Simulation summary

1. ScNaS2 (R-3m, no. 166), at the lattice parameters of ScCuS2: DFT (r2SCAN) calculated lowest direct band-gap energy E_dir 2.844 eV
2. zinc blende boron phosphide (F-43m, no. 216), uniaxial strain ∥ [001]: -2.4%: TASK calculated lowest direct band-gap energy E_dir 3.288 eV [measured: BP (F-43m): smallest direct gap 4.25 eV (film, photo- and electroreflectance)]
3. LiNbO3-type ZnSnO3 (R3c), +1.5% uniaxial strain along [0001]: hybrid DFT (HSE06) calculated lowest direct band-gap energy E_dir 3.054 eV [measured: unstrained ZnSnO3 (R3c): band gap 3.4 eV]
4. chalcostibite copper antimony disulfide (Pnma, no. 62), uniaxial strain ∥ [001]: +1%: DD-RSH-CAM calculated lowest direct band-gap energy E_dir 1.721 eV [measured: unstrained CuSbS2 (Pnma): smallest direct gap 1.45 eV (powder, diffuse reflectance)]
5. MgBeSe2 (Cm, no. 8): HSE12s calculated lowest direct band-gap energy E_dir 3.986 eV
6. Cu2ZnAl2Se5 (Cm): r²SCANh calculated lowest direct band-gap energy E_dir 1.632 eV
7. CsRb3K2As2 (P3m1, no. 156), external pressure of 3 GPa: DFT (PBEsol) calculated lowest direct band-gap energy E_dir 0.454 eV
8. scheelite-type HfSiO4 (I41/a): DFT (r2SCAN) calculated lowest direct band-gap energy E_dir 5.583 eV
9. InAl2PAs2 (I-4m2, no. 119), external pressure of 3 GPa: DSH calculated lowest direct band-gap energy E_dir 2.201 eV
10. calcium disulfide (Immm, no. 71), at the lattice parameters of BaS2: LC-ωPBE calculated lowest direct band-gap energy E_dir 8.038 eV
11. Rb6Au4BrCl (I4/mmm, no. 139): GW (G0W0@r²SCAN) calculated lowest direct band-gap energy E_dir 2.495 eV
12. LiLaSTe (P3m1, no. 156): mBEEF calculated lowest direct band-gap energy E_dir 2.861 eV
13. zinc blende SiGe (F-43m, no. 216), external pressure of 6 GPa: r²SCANh calculated lowest direct band-gap energy E_dir 3.249 eV
14. CaOF (C2/m, no. 12): DD-RSH-CAM calculated lowest direct band-gap energy E_dir 9.554 eV
15. CsBrF2 (R-3m, no. 166), +1.5% (0001) biaxial strain: RS-DDH calculated lowest direct band-gap energy E_dir 6.951 eV
16. cadmium silicon phosphide chalcopyrite, uniaxial strain ∥ [110]: +2.4%: RS-DDH calculated lowest direct band-gap energy E_dir 1.777 eV [measured: unstrained CdSiP2 (I-42d): smallest direct gap 2.71 eV (300 K, reflectance spectra)]
17. HfZr2TiO8 (I-42m), +1% biaxial strain in the (001) plane: DFT (r2SCAN) calculated lowest direct band-gap energy E_dir 3.992 eV
18. TaGaOCl4 (C2, no. 5): rVV10 calculated lowest direct band-gap energy E_dir 2.403 eV
19. calcium fluoride (P42/mnm, no. 136): sX-LDA calculated lowest direct band-gap energy E_dir 8.925 eV [measured: CaF2 (Fm-3m): smallest direct gap 12.1 eV (far-UV reflectance)]
20. CdZn3STe3 (R3m, no. 160): r²SCAN+D3(BJ)-ATM calculated lowest direct band-gap energy E_dir 1.365 eV
21. B4PAs2Sb (Pmm2, no. 25), (100) plane strained biaxially by +1%, remaining dimensions unchanged: PBEsol+D3(BJ) calculated lowest direct band-gap energy E_dir 0.592 eV
22. MgZnSe2 (P-4m2, no. 115): hybrid DFT (HSE06) calculated lowest direct band-gap energy E_dir 2.923 eV
23. Mg3Cd3S4Te2 (P3m1, no. 156): hybrid DFT (HSE06) calculated lowest direct band-gap energy E_dir 1.362 eV, orientationally averaged effective hole mass (harmonic average) 0.485 m_e
24. ceria (cerium dioxide), -4.5% (110) biaxial strain: hybrid DFT (HSE06) calculated lowest direct band-gap energy E_dir 3.790 eV [measured: unstrained CeO2 (fluorite, Fm-3m): smallest direct gap 3.37 eV (powder, diffuse reflectance)]